First-principles data

PBE predicts that YAl3O6 (space group Pm) has an electron effective mass of 0.67 m_e.
rSCAN predicts that ZnGePAs (space group P3m1) (remark: doubtful: it includes the strain energy of another functional's geometry) has a formation energy of -0.19 eV/atom.
PBE gives HfSiC2 (space group P3m1) a volume of 13.4 Å³/atom.
PET-MAD-S 1.6 (machine-learned potential) gives Ti3Co3Ge2Si (space group P-6) (+2% biaxial strain in the (0001) plane) a volume of 13.5 Å³/atom.
RPBE predicts that La2CdGa (space group Amm2) has a formation energy of -0.39 eV/atom.
PET-OMat-S (machine-learned potential) gives CoFe (space group Cmmm) a volume of 11.4 Å³/atom. In experiments on CoFe (Pm-3m), the volume is 11.66 Å³/atom (diffraction).
mBJ gives scheelite SrWO4 (+3.6% uniaxial strain along [001]) a hole mass (harmonic mean over directions) of 3.073 m_e.
LDA gives CdZn2Se3 (space group P3m1) a hole mass (harmonic mean over directions) of 0.202 m_e.
PBE gives ordered Ga0.5Al0.5P (space group Cm) (-2.25% uniaxial strain along [010]) a longest distance from Al to its first shell of neighbours of 2.380 Å and a mean transverse strain of 0.519 %.
PBEsol gives IrRuNi2Si4 (space group Pm) a formation energy of -0.63 eV/atom.
HSE06 gives Pb2SbVO6 (space group Pmm2) a magnetic moment of 0.12 μB/atom.
PBE predicts that LaYTa2O8 (space group P2) (+1% uniaxial strain along [010], other dimensions held) (remark: doubtful: the result may have an error that comes from the set-up or the analysis) has an electron effective mass of 1.76 m_e.
PET-OMat-S (machine-learned potential) gives InSn5 (space group F222) (-2% biaxial strain in the (001) plane) a volume of 27.6 Å³/atom.
LDA gives SnSSe (space group Cm) (-1% biaxial strain in the (001) plane) a hole mass (harmonic mean over directions) of 0.413 m_e.
PW91 predicts that ordered PbHf0.5Ti0.5O3 (space group Amm2) (remark: doubtful) has a hole mass (harmonic mean over directions) of 0.579 m_e.
r²SCAN+D3(BJ) predicts that ordered TaW0.5Mo0.5S4 (space group Cm) (+0.8% biaxial strain in the (001) plane) has a volume of 18.9 Å³/atom.
PBE gives TiSiC2 (space group P6_3mc) (-1.5% uniaxial strain along [1-100]) a calculated band gap of 0.95 eV.
GFN1-xTB (tight binding) predicts that NbTi3O8 (space group Immm) (-0.5% biaxial strain in the (001) plane) (remark: doubtful: the average over energy may be far from the value at the Fermi level itself, and can even change the other way) has a density of states within about 0.4 eV of the Fermi level of 0.396 states/eV per atom.
PBEsol predicts that rock-salt LiH has a mean electronic relative permittivity of 4.697. Experimentally, it has an electronic permittivity of 3.61.
GFN1-xTB (tight binding) predicts that ordered Si0.25Ge0.75C (space group P-43m) (+3% biaxial strain in the (111) plane) has an energy relative to the unstrained cell of 26.08 meV/atom and a mean in-plane stress, positive in tension of 10.93 GPa.
r2SCAN predicts that antifluorite Li2O has a calculated band gap of 5.73 eV. Measurements on it find a band gap of 8.0 eV (single crystal).
TPSS predicts that hexagonal La2O3 (space group P-3m1) (-1.6% biaxial strain in the (0001) plane) has an electron effective mass of 1.22 m_e.
r2SCAN gives Hf2Cd (space group I4/mmm) a density of states within about 0.2 eV of the Fermi level of 0.548 states/eV per atom and a mean Fermi velocity of 3.844 10⁵ m/s.
HSE06@PBE predicts that CdZnSnGeO6 (space group R3) (+1.8% shear strain between [0001] and [1-100]) has a calculated smallest direct gap of 3.331 eV.
GW (G0W0@PBEsol) gives cubic BaZrO3 (space group Pm-3m) (-2.4% uniaxial strain along [111]) a calculated smallest direct gap of 4.761 eV. When unstrained BaZrO3 (cubic perovskite, Pm-3m) is measured, the smallest direct gap is 4.89 eV (UV-visible transmittance).
LDA predicts that SnSi3C4 (space group P-43m) (+1.6% uniaxial strain along [111], other dimensions held) has a lowest optical phonon at the zone centre (negative if imaginary) of 221.1 cm⁻¹, a mean electronic relative permittivity of 7.894 and a long-wavelength refractive index (mean over directions) of 2.810.
LDA predicts that geikielite (MgTiO3) (space group R-3) has a volume of 9.9 Å³/atom. Experimentally, it has a volume of 10.25 Å³/atom (diffraction).
PBEsol gives β-Ge3N4 (space group P6_3/m) (+3% biaxial strain in the (0001) plane, other dimensions held) (remark: doubtful) a hole mass (harmonic mean over directions) of 2.954 m_e.
r2SCAN gives SiGe (space group R3m) a volume of 21.4 Å³/atom.
MEAM (force field) gives MnFe2Co2Ni7 (space group Amm2) (remark: without LO-TO splitting) a highest zone-center phonon of 301 cm-1.
r2SCAN predicts that Pb3C2Ge (space group I-4m2) has a density of states within about 0.2 eV of the Fermi level of 0.275 states/eV per atom.
PBEsol predicts that TiV3Co4Si4 (space group Pm) (+0.8% uniaxial strain along [100]) has a lattice constant a of 5.976 Å, a lattice constant b of 3.544 Å, a lattice constant c of 6.767 Å, a density of 6.358 g/cm³, a mean distance to the nearest neighbour of 2.322 Å and a shortest distance from Si to its first shell of neighbours of 2.217 Å.